Computed values

crystal & symmetry & case & functional & result & observed \\
\hline
LaBiO2Se & I4mm & - & MACE-MPA-0+D3(BJ) (machine-learned potential) & elastic constant C11 159.4 GPa; elastic constant C12 48.68 GPa; elastic constant C13 32.92 GPa; elastic constant C33 108.5 GPa; elastic constant C44 -14.15 GPa & - \\
hexagonal NbMo₃Ru₄ & No. 187 & - & HSE06 & density of states within about 0.2 eV of the Fermi level 0.703 states/eV per atom & - \\
rhombohedral ordered ScTe₀.₅S₀.₅ & No. 166 & - & SevenNet-l3i5 (machine-learned potential) & lowest optical phonon at the zone centre (negative if imaginary) 105.7 cm⁻¹ & - \\
L12 TiPd₃ & - & +1% (001) biaxial strain & r²SCAN & volume 14.9 Å³/atom & unstrained TiPd3 (Pm-3m): volume 13.94 Å³/atom (diffraction) \\